Computed values

| compound | symmetry | method | remark | result | measured |
|---|---|---|---|---|---|
| rock salt zirconium monocarbide | Fm-3m, #225 | DFT (LDA) | - | c44 162.6 GPa; Poisson's ratio (Voigt–Reuss–Hill average) 0.214; aggregate compressional wave velocity VP 8.463 km/s; polycrystalline transverse sound velocity 5.105 km/s; Debye temperature (elastic) 725.3 K | C44 = 159.3 GPa (single crystal, 298 K, carbon-deficient, ZrC0.89 to ZrC0.94), Poisson's ratio = 0.196 (cubic, polycrystal, 293 K), longitudinal speed of sound = 8.24 km/s (298 K), Debye temperature = 690 K (NaCl type, from elastic constants) |
| Ga5AlAs5Sb | P3m1 | DFT-PBEsol | doubtful | c44 30.41 GPa; Poisson's ratio (Voigt–Reuss–Hill average) 0.311; Vickers hardness HV from an empirical formula 4.249 GPa; aggregate compressional wave velocity VP 4.489 km/s; polycrystalline transverse sound velocity 2.349 km/s; Debye temperature (elastic) 272.5 K | - |
| rock salt zirconium mononitride | Fm-3m, #225 | optB88-vdW | - | c44 114.8 GPa; Poisson's ratio (Voigt–Reuss–Hill average) 0.257; aggregate compressional wave velocity VP 7.943 km/s; polycrystalline transverse sound velocity 4.540 km/s; Debye temperature (elastic) 651.1 K | C44 = 138 GPa (rock salt), Poisson's ratio = 0.25, Debye temperature = 515 K (calorimetric, heat capacity) |
| SrAu2S4 | I41/a | SevenNet-0 (machine-learned potential) | - | c44 12.47 GPa; Poisson's ratio (Voigt–Reuss–Hill average) 0.401; aggregate compressional wave velocity VP 3.236 km/s; polycrystalline transverse sound velocity 1.317 km/s; Debye temperature (elastic) 154.8 K | - |